First-principles data

The (100) surface plane of SnSiO<sub>4</sub> in Pmn2<sub>1</sub> (7.5 Å thick film) was studied in PBEsol (remark: doubtful: the cell's symmetry or starting geometry may have kept it from a lower structure), where its electron affinity equals 6.05 eV.
Within PBEsol, the (10-10) surface plane of Zr<sub>2</sub>NbC<sub>2</sub>N in P-3m1 (8.4 Å thick film) is found to have a mean distance to the nearest neighbour of 2.139 Å, a distance between the film's outermost nuclei of 7.091 Å and a shortest distance between two atoms of 2.051 Å.
LiFe<sub>6</sub>Ge<sub>4</sub> in R-3m was studied in PBEsol (remark: not the ground state), where its lattice constant a equals 4.944 Å, its lattice constant c equals 19.05 Å, its density equals 7.813 g/cm³, its mean distance to the nearest neighbour equals 2.416 Å and its shortest distance between two atoms equals 2.405 Å. In experiments on LiFe6Ge4 (R-3m), a = 5.045, c = 19.66 Å (diffraction). In experiments on LiFe6Ge4 (monoclinic, C2/m), the density is 7.1 g/cm³ (directly measured, not X-ray density).
The (11-20) surface of CdInAlO4 in R3m (6.7 Å film) was studied in WC (remark: doubtful: it includes the strain energy of another functional's geometry), where its surface energy equals 1.04 J/m2.
Within PBE, a silver dopant on a nickel site (AgNi) (site 2 of 3) in Ru<sub>2</sub>Fe<sub>2</sub>PdNi<sub>3</sub> in P4mm (Ag doping level: 16.7%) is found to have a density of states within about 0.4 eV of the Fermi level of 1.248 states/eV per atom, a spin polarisation near the Fermi level of -22.06 %, a net spin moment of the cell of 15.32 μB and a largest spin moment on one atom of 2.887 μB.
Within PBE+D3(BJ), a neutral tellurium interstitial (Te<sub>i</sub>) in BiSbSeTe<sub>2</sub> in R3m (35-atom host supercell) is found to have a largest shift of a host atom of 1.182 Å.
Within PET-OMat-S+D3(BJ) (machine-learned potential), Sn<sub>2</sub>PtS<sub>2</sub>Se<sub>4</sub> in Cm is found to have a volume of 22.6 Å³/atom.
A sheet of InGaSeTe in R3m (3 layers) was studied in SCAN, where its calculated band gap equals 0.79 eV.
A zirconium dopant on a niobium site (ZrNb) in NbRh in P4/mmm (sublattice concentration 1/16) was studied in PET-OMAD-S (machine-learned potential), where its substitution energy equals -0.52 eV.
A film, in (10-10) orientation, of CrTe (ca. 10 Å thick) was studied in r²SCAN+rVV10, where its calculated band gap equals 0.00 eV.
A sheet of HfSeTe was studied in PBEsol (remark: doubtful), where its density of states within about 0.4 eV of the Fermi level equals 0.193 states/eV per atom.
Within PBE, the (010) surface of Ga3AlAs2Bi2 in Cm (8.6 Å film) is found to have a calculated smallest direct gap of 0.759 eV.
The (001) surface plane of rocksalt TiN (10.5 Å thick film) was studied in WC, where its density of states within about 0.2 eV of the Fermi level equals 0.414 states/eV per atom.
LaY in P-6m2 was studied in SevenNet-0 (machine-learned potential) (remark: without LO-TO splitting), where its highest zone-center phonon equals 79 cm-1.
Within HSE06@PBE, SnSi<sub>3</sub> in Pmn2<sub>1</sub> is found to have a calculated smallest direct gap of 0.802 eV.
The (001) surface of V3Si4As2 in C222 (12.9 Å film) was studied in LDA (remark: doubtful: it includes the strain energy of another functional's geometry), where its surface energy equals 2.16 J/m2.
The (11-20) surface plane of In<sub>2</sub>Ga<sub>3</sub>As<sub>5</sub> in R3m (6.2 Å thick film) was studied in PBE (remark: doubtful: it includes the strain energy of another functional's geometry), where its surface energy equals 0.49 J/m2.
The (001) surface plane of GeSiO<sub>4</sub> in P2/c (9.3 Å thick film) was studied in r2SCAN, where its surface energy equals 1.66 J/m2.
The (100) surface plane of alpha-cristobalite SiO<sub>2</sub> (10.2 Å thick film) was studied in PBE, where its mean distance to the nearest neighbour equals 1.587 Å, its distance between the film's outermost nuclei equals 9.377 Å and its shortest distance between two atoms equals 1.533 Å.
Hf2TiNiSi4 in Pm was studied in r2SCAN, where its density of states within about 0.4 eV of the Fermi level equals 0.493 states/eV per atom and its energy of mixing from Ti3NiSi4 and Hf3NiSi4 in the Pm structure equals 11.04 meV/atom.
Sc<sub>5</sub>Ta<sub>5</sub>Ge<sub>6</sub> in Pm was studied in r²SCAN+SOC (remark: doubtful: it includes the strain energy of another functional's geometry), where its formation energy equals -0.59 eV/atom.
A 2D sheet of In<sub>3</sub>GaTe<sub>2</sub>Se<sub>2</sub> in Cm (1-layer) was studied in SevenNet-l3i5+D3(BJ) (machine-learned potential), where its cleavage energy equals 0.25 J/m2.
Within PBE, BaLaBi in Imm2 is found to have a volume of 39.4 Å³/atom.
Within PBEsol, the (11-20) surface plane of LiNbS<sub>3</sub> in R3c (12.6 Å thick film) (remark: doubtful: it includes the strain energy of another functional's geometry) is found to have a surface energy of 0.40 J/m2.
Within RPBE, a 2D sheet of Hf<sub>4</sub>S<sub>4</sub>TeSe<sub>3</sub> (remark: doubtful) is found to have an ionization potential of 5.38 eV.
Within rev-vdW-DF2, a 2D sheet of Sn<sub>2</sub>Ge<sub>2</sub>SSe<sub>3</sub> in Pm (1-layer) is found to have a mean distance to the nearest neighbour of 2.592 Å, a height between the outermost atoms of 8.304 Å, a lattice constant a of 4.021 Å and a lattice constant b of 4.370 Å.
The (010) surface of NbW2Mo in Cmm2 (9.0 Å film) was studied in PBE (remark: doubtful: it includes the strain energy of another functional's geometry), where its surface energy equals 2.86 J/m2.
The (010) surface plane of PtZnGa<sub>8</sub> in C222 (11.5 Å thick film) was studied in PBE, where its work function equals 4.01 eV.
Within PBEsol, the (10-10) surface plane of ScAlN<sub>2</sub> in R-3m (3.5 Å thick film) (remark: doubtful: it includes the strain energy of another functional's geometry) is found to have a surface energy of 2.50 J/m2.
V<sub>2</sub>NbTa<sub>2</sub>C<sub>5</sub> in Immm was studied in PBEsol, where its volume equals 10.2 Å³/atom.
The (001) surface plane of Ta<sub>2</sub>NbC<sub>3</sub> in Immm (18.9 Å thick film) was studied in r2SCAN, where its density of states within about 0.2 eV of the Fermi level equals 0.354 states/eV per atom.
Neutral antisite aluminum on the hafnium sublattice (AlHf) (next to 1 C and 1 N) in Hf<sub>6</sub>Al<sub>2</sub>CN in C2/m (pure-element reservoirs, 30-atom supercell) was studied in r²SCAN+D3(BJ) (remark: doubtful: it includes the strain energy of another functional's geometry), where its formation energy equals 1.80 eV.